Calculated properties

Formula; Symmetry; Case; Functional; Remark; Atomic volume [Å^3/atom]; measured
Mg5ZnO6; R32, #155; -; WC; -; 11.3; -
CaIn3Zn; I4mm, #107; -; AM05; -; 24.3; -
GaInBi2; R3m; -; HSE06; -; 35.2; -
InGa3AsP3; R3m, #160; -; HSE12; -; 22.2; -
K2SrSiO4; I-42m, #121; -; PBEsol; -; 16.5; -
HfCo5; Cmmm, #65; -; HSE06; doubtful: the cell isn't fully relaxed; 13.3; -
RbCdYBr3Cl3; P1; -; r2SCAN-L; -; 34.1; -
Ta2W3C5; Amm2, #38; -; PBEsol; -; 10.7; -
TaPd2Ni; P4/mmm, #123; -1.2% biaxial strain in the (001) plane; r2SCAN; -; 14.1; -
TaPt2; Immm; -; PET-OMat-S (machine-learned potential); -; 16.1; TaPt2 (Cmcm): volume 15.90 Å³/atom (diffraction)
BaMgTe2; R3m, #160; -; PBEsol+D3(BJ); -; 31.5; -
Hf2MoPd; Fm-3m, #225; -; PBEsol; -; 17.4; -
CrGeSTe; R-3m, #166; -; HSE06; doubtful: it relaxed to a cell whose proportions differ from the given one's by over 8%; 22.7; -
TaRu3Al2; P4/mmm, #123; -; LDA; -; 13.8; -
GaAlP2; P-4m2; +3% uniaxial strain along [100]; PBEsol; -; 20.6; -
Sc4NO3; Pm-3m, #221; -; OFR2; -; 10.9; -